DFT results

Experimentally, AlN (F-43m) has a smallest direct gap of 5.93 eV (film, spectroscopic ellipsometry). the (1 1 0) zinc-blende AlN surface (d$_{slab}$ = 9.3 Å) was studied in HSE06@PBE, where its computed direct gap E$_g$,dir equals 4.205 eV.
As measured, bulk CaCl2 (Pnnm) has a band gap of 10.5 eV (single crystal, XPS and quantum yield). the (0 1 0) orthorhombic CaCl$_2$ surface (Pnnm) (d$_{slab}$ = 9.6 Å) was studied in r2SCAN, where its computed direct gap E$_g$,dir equals 5.995 eV.
Measurements on bulk Si (Fd-3m) find a smallest direct gap of 3.48 eV. the (1 1 0) diamond cubic Si surface (11.5 Å film with H-terminated surfaces) was studied in HSE06@PBE, where its computed direct gap E$_g$,dir equals 1.590 eV.
As measured, Mg2Si (Fm-3m) has a smallest direct gap of 2.27 eV (antifluorite, E0 transition at k = 0, tentative assignment, electroreflectance). antifluorite Mg$_2$Si was studied in HSE06, where its computed direct gap E$_g$,dir equals 2.581 eV.
CeOS (P3m1) was studied in HSE06, where its computed direct gap E$_g$,dir equals 1.056 eV.
Within HSE06@PBE, a (11$\bar{2}$0) thin film of MgZnSe$_2$ (~8 Å thick) is found to have a computed direct gap E$_g$,dir of 3.382 eV.
As measured, bulk NaSbO3 (ilmenite, R-3) has a band gap of 3.6 eV. the (11$\bar{2}$0) ilmenite NaSbO$_3$ surface (d$_{slab}$ = 5.3 Å) was studied in HSE06@PBE, where its computed direct gap E$_g$,dir equals 4.061 eV.
the (11$\bar{2}$0) SnSiC$_2$ surface (P6$_3$mc) (d$_{slab}$ = 5.0 Å) was studied in PBE0@PBE (remark: doubtful: the step to a band edge, which was taken from another method's bands, may not hold here), where its computed direct gap E$_g$,dir equals 1.525 eV.
Within HSE06@PBE, the (1 0 0) In$_2$SeS surface (Pmn2$_1$) (d$_{slab}$ = 4.1 Å) is found to have a computed direct gap E$_g$,dir of 1.839 eV.
Within LDA, PbSnO$_2$ (Imma) is found to have a computed direct gap E$_g$,dir of 1.655 eV.
the (11$\bar{2}$0) SiGe$_3$ surface (R3m) (8.0 Å film with H-terminated surfaces) was studied in HSE06@PBE, where its computed direct gap E$_g$,dir equals 1.792 eV.
Within HSE06@PBE, the (11$\bar{2}$0) Cd$_2$SeTe surface (P3m1) (d$_{slab}$ = 4.4 Å) is found to have a computed direct gap E$_g$,dir of 2.950 eV.
the (11$\bar{2}$0) Al$_2$AsSb surface (P3m1) (d$_{slab}$ = 8.4 Å) was studied in HSEsol, where its computed direct gap E$_g$,dir equals 1.990 eV.
Within HSE06@PBE, the (11$\bar{2}$0) BeZnSe$_2$ surface (P3m1) (d$_{slab}$ = 7.7 Å) is found to have a computed direct gap E$_g$,dir of 3.611 eV.
A sheet of Zr2Se3S (Cm) (1 layer) was studied in PBE0@PBE, where its computed direct gap E$_g$,dir equals 2.051 eV.
Within HSE03, the (11$\bar{2}$0) GaInAsBi surface (P3m1) (d$_{slab}$ = 8.7 Å) is found to have a computed direct gap E$_g$,dir of 1.148 eV.